First-principles data

- HfNi2Ru4Zn [No. 38], -0.75% (001) biaxial strain: r²SCAN+rVV10 calculated electronic band gap 0.0 eV
- ordered Cd0.6Zn0.4Se0.6Te0.4 [No. 160], P = 4 GPa: HSE06 calculated electronic band gap 0.0 eV
- hafnium trisulfide [No. 11], ε_[100] = -1.5%, uniaxial: HSE06+D3 calculated electronic band gap 1.9 eV; vs experimental value: unstrained HfS3 (ZrSe3 type, P21/m): optical gap 1.95 eV (diffuse reflectance spectroscopy)
- CuCo2GaTe4 [No. 121]: rSCAN (remark: not the ground state; doubtful) calculated electronic band gap 0.0 eV
- Zr2Ni12Si7 [P-3], -1.2% biaxial strain in the (11-20) plane: r2SCAN calculated electronic band gap 0.0 eV
- PdTa2O6 [P42/mnm], on the lattice of NiTa2O6: HSE06 (remark: doubtful: a missing or small moment may come from starting with too little spin, or none) calculated electronic band gap 0.0 eV
- Ag3TaSSe3 [No. 160], -1% (11-20) biaxial strain: LDA calculated electronic band gap 1.3 eV
- Sn4Hg2S3Te3 [Pm], at 4 GPa: r²SCAN+rVV10 calculated electronic band gap 0.5 eV
- MgSc2GeN4 [No. 121], uniaxially strained by -1.5% along [100], zero transverse strain: GLLB-SC calculated electronic band gap 5.0 eV
- L12 FePd3, uniaxially strained by -2.4% along [110], zero transverse strain: HSE06 calculated electronic band gap 0.0 eV; vs experimental value: unstrained FePd3 (Pm-3m): band gap 0 eV (a metal, no gap)
- TlScO2 [No. 46]: HSE06 calculated electronic band gap 3.6 eV
- lithium disulfide [No. 194], (0001) biaxial strain, ε_∥ = +4.5%, ε_⊥ = 0: r2SCAN calculated electronic band gap 1.7 eV
- Sr3WSe6 [C2/m]: r2SCAN calculated electronic band gap 0.2 eV
- Zr3VCN3 [No. 123], at the lattice parameters of Zr3HfCN3: PBEsol+DMFT calculated electronic band gap 0.0 eV
- ordered GaSe0.5S0.5 [No. 10]: HSE06 calculated electronic band gap 2.2 eV
- zinc antimonate [No. 12]: rSCAN calculated electronic band gap 1.4 eV; vs experimental value: ZnSb2O6 (P42/mnm): band gap 3.35 eV (powder, UV-vis diffuse reflectance)